BaB2HfO6 (space group R-3), -1% uniaxial strain along [11-20]; HSE06 hybrid DFT; calculated VBM–CBM gap: 6.77 eV
tetragonal Fe₂Mn₂Ni (space group I4mm, No. 107), +1% strain applied along the [001] axis; HSE06 hybrid DFT; calculated VBM–CBM gap: 0.00 eV
alpha-quartz SiO2 (space group P3221), -2% biaxial strain in the (0001) plane; r2SCAN meta-GGA; calculated VBM–CBM gap: 6.73 eV; vs measured: unstrained SiO2 (quartz, P3121): band gap = 9.0 eV (approximate)
tetragonal BCo₂SiZr (space group I4mm, No. 107); TM; calculated VBM–CBM gap: 0.00 eV
InGaTe2 (space group P3m1); HSEsol; calculated VBM–CBM gap: 0.82 eV
cubic zinc telluride (ZnTe) (space group F4̄3m, No. 216), [001]–[110] shear strain: +4.5%; mBJ; calculated VBM–CBM gap: 2.29 eV; vs measured: unstrained ZnTe (F-43m): band gap = 2.26 eV
trigonal Cd₂HgSSe₂ (space group P3m1, No. 156); HSE06 hybrid DFT; calculated VBM–CBM gap: 0.82 eV
tetragonal Ir₆TaW (space group P4/mmm, No. 123); HSE06 hybrid DFT; calculated VBM–CBM gap: 0.00 eV
hexagonal CuRbTe (space group P6₃/mmc, No. 194), in the KCuTe lattice; BEEF-vdW; calculated VBM–CBM gap: 0.72 eV
monoclinic B₄Nb₃W (space group Cm, No. 8); HISS; calculated VBM–CBM gap: 0.00 eV
monoclinic AgAu₂Cu₂ (space group C2/c, No. 15), under biaxial strain of +1.5% in the (001) plane, other dimensions fixed; HSE06 hybrid DFT; calculated VBM–CBM gap: 0.00 eV
rhombohedral cadmium cyanamide (CdCN₂) (space group R3̄m, No. 166); HSE06 hybrid DFT; calculated VBM–CBM gap: 3.65 eV
Na2PdO2 (space group Cmc21); HSE06 hybrid DFT; calculated VBM–CBM gap: 3.41 eV
monoclinic CuInO₈W₂ (space group C2/c, No. 15); HSE06 hybrid DFT; calculated VBM–CBM gap: 2.14 eV
triclinic BrI₃Nb₂O₂ (space group P1, No. 1); HSE06+D3(BJ); calculated VBM–CBM gap: 1.69 eV
TaW4Ru (space group P-3m1); PBEsol+DMFT; calculated VBM–CBM gap: 0.00 eV